First-principles data

LuAu2B2C [I4/mmm], on the lattice of LuNi2B2C
functional: PBEsol
bulk resistivity × MFP, c direction: 11.89 10⁻¹⁶ Ω m²

MnFePtNi [No. 47], under uniaxial strain of -1.5% in the [100] direction
functional: PET-OMat-S (machine-learned potential)
strain-induced change in total energy: 0.952 meV per atom
tension-positive uniaxial stress: -1.600 GPa

Ag3Cu3GaSb [R3m]
functional: PBE
E<sub>form</sub>: 0.1 eV/atom

AuCu<sub>2</sub>Pt [No. 216]
functional: PBE
E<sub>form</sub>: 0.0 eV/atom

HfN [No. 194]
functional: r2SCAN
DOS within ~0.2 eV of E<sub>F</sub>: 0.247 states/eV per atom
modulus of rigidity (Hill average): 172.7 GPa
E<sub>VRH</sub>: 430.9 GPa
elastic stiffness constant C<sub>11</sub>: 562.4 GPa
elastic stiffness constant C<sub>12</sub>: 161.3 GPa
elastic stiffness constant C<sub>13</sub>: 129.9 GPa
measured: HfN (Fm-3m): Young's modulus = 420 GPa (ceramic, 298 K, stoichiometric, porosity unknown); HfN (cubic, Fm-3m): shear modulus = 202 GPa

HfNF [F-43m]
functional: PBEsol
E<sub>form</sub>: -2.4 eV/atom

Hf<sub>3</sub>TiO<sub>8</sub> [No. 121]
functional: vdW-DF-cx
electron effective mass m*: 2.92 m_e

LaLuO<sub>3</sub> [No. 156], under biaxial strain of +2.4% in the (0001) plane, other dimensions fixed
functional: PBE
mean nearest-neighbour distance: 2.295 Å
distance from lanthanum to the closest atom in its first coordination shell: 2.397 Å
maximum distance from La to its first-shell neighbors: 2.717 Å

Au<sub>4</sub>PO<sub>4</sub>Br [No. 12]
functional: PBE
calculated bandgap energy: 0.0 eV

Sn3SO6 [P21/m]
functional: rev-vdW-DF2
calculated bandgap energy: 2.3 eV

PbO, freestanding sheet, isotropic in-plane strain of +1%
functional: PBE
EA: 2.1 eV

LaLiH<sub>2</sub>F<sub>2</sub> [No. 160], at 8 gigapascals
functional: PBEsol
ρ: 4.854 g/cc
mean nearest-neighbour distance: 1.974 Å
mean distance between the La site and its first-shell neighbors: 2.195 Å

GeSiO4 [P63], -1% biaxial strain in the (0001) plane
functional: PBE
out-of-plane strain normal to (0001): 0.309 %

GaAl<sub>2</sub>N<sub>3</sub> [No. 71], under uniaxial strain of +0.8% in the [100] direction
functional: r2SCAN
calculated bandgap energy: 3.4 eV
measured: GaAl2N3 (alloy, P63mc): band gap = 4.87 eV (film, optical transmittance and reflectance)

NaBCl<sub>4</sub> [No. 63]
functional: PBE+D3(BJ)
directional harmonic mean hole mass ⟨1/m<sub>h</sub>*⟩⁻¹: 2.612 m_e

W<sub>2</sub>Re<sub>2</sub>SeTe<sub>7</sub> [No. 156]
functional: r2SCAN+rVV10
DOS within ~0.4 eV of E<sub>F</sub>: 0.418 states/eV per atom

hcp Co [No. 194], -1.6% equibiaxial strain in (0001)
functional: PW91
DOS within ~0.2 eV of E<sub>F</sub>: 0.915 states/eV per atom
spin polarisation of the electronic states near the Fermi level: -65.11 %
largest local magnetic moment (spin contribution): 1.558 Bohr magnetons
mean in-plane stress σ<sub>∥</sub> (positive = tensile): -8.424 GPa
measured: unstrained Co (P63/mmc): ordered moment = 1.71 μB (powder, for Co)

CuScTe2 [R-3m]
functional: PBE
atomic volume: 24 A^3/atom

TaSbO5 [I4mm], at 4.5 GPa
functional: HSE06@PBE
calculated lowest direct band-gap energy E<sub>dir</sub>: 3.889 eV

Sn2CGe [Pmm2]
functional: PET-OMAD-S (machine-learned potential)
remark: without LO-TO splitting
highest Γ-point phonon frequency: 622 cm⁻¹

KLuSn2O6 [P4/mmm]
functional: PBEsol
lattice constant a: 3.995 Å
unit-cell parameter c: 8.076 Å
ρ: 7.053 g/cc
mean nearest-neighbour distance: 2.160 Å

Sn<sub>2</sub>ZrTiO<sub>6</sub> [No. 38], in the Pb<sub>2</sub>ZrTiO<sub>6</sub> lattice
functional: PBE
mean nearest-neighbour distance: 2.005 Å
average distance from the Sn site to its 8 nearest neighbors: 2.689 Å

Sb<sub>2</sub>Se<sub>2</sub>Te, freestanding sheet, isotropic in-plane strain of +3%
functional: LDA
remark: without LO-TO splitting
highest Γ-point phonon frequency: 184 cm⁻¹

RuCoSi<sub>4</sub> [No. 123], at 16 gigapascals
functional: r2SCAN
DOS within ~0.2 eV of E<sub>F</sub>: 0.319 states/eV per atom

Ga<sub>5</sub>AlAs<sub>6</sub> [No. 156]
functional: r2SCAN+rVV10
remark: doubtful: it includes the strain energy of another functional's geometry
E<sub>form</sub>: -0.5 eV/atom

Cu<sub>2</sub>CdHfO<sub>4</sub> [No. 12], +2% equibiaxial strain in (001)
functional: PBE
atomic volume: 15 A^3/atom

4H-Ge, at 6 gigapascals
functional: Tersoff (force field)
atomic volume: 21 A^3/atom
measured: Ge (Fd-3m) at ambient pressure: volume = 22.64 Å³/atom (298 K, diffraction)

Hg-1223 (HgBa<sub>2</sub>Ca<sub>2</sub>Cu<sub>3</sub>O<sub>8</sub>)
functional: PBEsol
atomic volume: 15 A^3/atom

In<sub>2</sub>GaAl<sub>3</sub>N<sub>6</sub> [No. 8]
functional: PBEsol
lattice constant a: 12.02 Å
length of lattice vector b: 3.246 Å
unit-cell parameter c: 7.715 Å
ρ: 5.299 g/cc
mean nearest-neighbour distance: 1.939 Å
cell angle beta (conventional cell): 104.9 °

InSbSTe<sub>2</sub> [No. 160]
functional: LDA
remark: without LO-TO splitting
highest Γ-point phonon frequency: 213 cm⁻¹

In<sub>2</sub>Ga<sub>2</sub>AlN<sub>5</sub> [No. 20], under uniaxial strain of -0.5% in the [010] direction
functional: AM05
remark: doubtful
directional harmonic mean hole mass ⟨1/m<sub>h</sub>*⟩⁻¹: 0.283 m_e

Ru<sub>4</sub>IrNi<sub>3</sub> [No. 42]
functional: PBEsol
lattice constant a: 5.264 Å
length of lattice vector b: 8.276 Å
unit-cell parameter c: 9.148 Å
ρ: 12.88 g/cc
mean nearest-neighbour distance: 2.555 Å
distance from iridium to the closest atom in its first coordination shell: 2.587 Å